First-principles data

According to PBEsol, Y3Ir2Ga2Sb2 in C2/m (+1.5% uniaxial strain along [001], other dimensions held) has a mean nearest-neighbor separation of 2.694 Å, a minimum distance from Ga to its nearest neighbors of 2.524 Å and a maximum first-shell bond length around gallium of 2.524 Å.
According to rSCAN, rock-salt LiCl in Fm-3m ((110)-plane biaxial strain: +0.8%) has an average volume per atom of 16.9 Å³ per atom. Experimentally, unstrained LiCl (Fm-3m) has a volume of 17.00 Å³/atom (diffraction).
At the LDA level, ScInN2 in P4/mmm shows a C33 of 321.5 GPa and a C44 of 133.4 GPa.
At the HSE06@PBE level, rock-salt ZnO (under +3% shear between [110] and [001]) shows a computed E_g^dir of 3.276 eV. Experiment gives unstrained ZnO (P63mc) a band gap of 3.3 eV (298 K).
According to PET-MAD-S 1.6 (machine-learned potential), orthorhombic Si8CGe7 in Amm2 (+1% strain applied along the [100] axis) has an energy relative to the unstrained structure of 0.813 meV per atom and a uniaxial stress σ (positive in tension) of 1.318 GPa.
According to r²SCAN+rVV10, rhombohedral RuNi3Si4 in R3 has a formation enthalpy of -0.51 eV per atom.
At the rSCAN level, hexagonal ZrMoN2 in P-6m2 shows a DOS near E_F (about ±0.2 eV) of 0.452 states/eV per atom and an average v_F of 2.741 10⁵ m/s.
At the HSE06@PBE level, alpha-B6O (+1.6% strain applied along the [1-100] axis) shows a computed E_g of 2.79 eV.
At the r2SCAN level, cubic BiNi3F12 in Im-3m shows a magnetization M of 0.40 Bohr magnetons per atom.
According to MACE-MPA-0 (machine-learned potential), monoclinic ZrRe2Mo in P2/m (under 10 GPa) has an average volume per atom of 15.9 Å³ per atom.
At the PBE level, a freestanding sheet of NiZnPCl shows a formation enthalpy of -0.10 eV per atom.
According to MS2, orthorhombic Ti2N2ClBr in Pmm2 (remark: doubtful) has a CBM effective mass of 0.43 m_e.